According to PET-OMat-S (machine-learned potential), Zn4SSe3 in P3m1 (at 4.5 GPa) (remark: without LO-TO splitting) has a top zone-centre optical mode of 326 1/cm.
According to DFT (r2SCAN), trigonal Ir2Ni in P-3m1 (+2% [11-20] uniaxial strain) (remark: without LO-TO splitting) has a top zone-centre optical mode of 263 1/cm.
At the rVV10 level, tetragonal Hf3Se2 in I4/mmm (remark: without LO-TO splitting) shows a top zone-centre optical mode of 184 1/cm.
At the r²SCAN+D3(BJ)-ATM level, tetragonal K4OBrI in I4mm (remark: without LO-TO splitting) shows a top zone-centre optical mode of 291 1/cm.
At the PET-OMat-S (machine-learned potential) level, tetragonal NbPt in P4/mmm (remark: without LO-TO splitting) shows a top zone-centre optical mode of 187 1/cm.
According to DFT (r2SCAN), cubic CrAg3Te4 in P-43m (remark: without LO-TO splitting) has a top zone-centre optical mode of 228 1/cm.
At the DFT (PBEsol) level, hexagonal TiS in P6_3/mmc (remark: without LO-TO splitting) shows a top zone-centre optical mode of 362 1/cm.
At the DFT (r2SCAN) level, cubic Cs2NaAlF6 in Fm-3m ((001) biaxial strain, ε = +2%) (remark: without LO-TO splitting) shows a top zone-centre optical mode of 532 1/cm.
According to hybrid DFT (HSE06), tetragonal Ba2Ca2As2O in I4/mmm (remark: without LO-TO splitting) has a top zone-centre optical mode of 320 1/cm.
At the hybrid DFT (HSE06) level, tetragonal Ti2Rh2AsP in P-4m2 (remark: without LO-TO splitting) shows a top zone-centre optical mode of 337 1/cm.
According to PET-OMat-S (machine-learned potential), tetragonal Au2MgZnAs2 in P-4m2 (remark: doubtful: it relaxed to a cell whose proportions differ from the given one's by over 8%; without LO-TO splitting) has a top zone-centre optical mode of 204 1/cm.
At the DFT (PBEsol) level, Mo2GeSi3 in P4mm (remark: without LO-TO splitting) shows a top zone-centre optical mode of 427 1/cm.
According to r²SCAN+rVV10, trigonal Sn2Te3 in P-3m1 (remark: without LO-TO splitting) has a top zone-centre optical mode of 171 1/cm.
At the rVV10 level, orthorhombic IBr in Cmcm (same cell size and shape as ICl) (remark: doubtful: it relaxed to a cell whose proportions differ from the given one's by over 8%; without LO-TO splitting) shows a top zone-centre optical mode of 185 1/cm.
At the DFT (r2SCAN) level, tetragonal MgAg2SnSe4 in P-42m (+3% strain along the [001] axis, no transverse cell relaxation) (remark: without LO-TO splitting) shows a top zone-centre optical mode of 279 1/cm.
According to DFT (PBEsol), half-Heusler VCoGe (remark: without LO-TO splitting) has a top zone-centre optical mode of 302 1/cm.
According to DFT (PBEsol), Ta3FeRh2 in P4/mmm (on the lattice of Hf3FeRh2) (remark: without LO-TO splitting) has a top zone-centre optical mode of 183 1/cm.
According to hybrid DFT (HSE06), CaCo2Si2 in I4/mmm (remark: without LO-TO splitting) has a top zone-centre optical mode of 408 1/cm.
According to DFT (r2SCAN), rhombohedral Sc4PdNi2Cu in R-3m ((10-10) biaxial strain, ε = +0.5%) (remark: without LO-TO splitting) has a top zone-centre optical mode of 259 1/cm.
At the DFT (r2SCAN) level, rhombohedral BeHgS2 in R3m (remark: without LO-TO splitting) shows a top zone-centre optical mode of 589 1/cm.
According to GFN1-xTB (tight binding), Zr3SSe5 in P3m1 (-1% biaxial strain in the (0001) plane) (remark: doubtful: it relaxed to a cell whose proportions differ from the given one's by over 8%; without LO-TO splitting) has a top zone-centre optical mode of 262 1/cm.
According to DFT (PBEsol), cubic MnTiF6 in Fm-3m (remark: without LO-TO splitting) has a top zone-centre optical mode of 616 1/cm.
According to DFT (PBEsol), orthorhombic ZrO2 in Pnma (remark: without LO-TO splitting) has a top zone-centre optical mode of 682 1/cm. When ZrO2 (monoclinic, P21/c) is measured, the highest zone-centre phonon is 753 cm⁻¹ (powder, Raman spectroscopy).
According to DFT (r2SCAN), triclinic TeS in P1 (ε_biax = -3% in the (001) plane, all other strains zero) (remark: doubtful: it relaxed to a cell whose proportions differ from the given one's by over 8%; without LO-TO splitting) has a top zone-centre optical mode of 429 1/cm.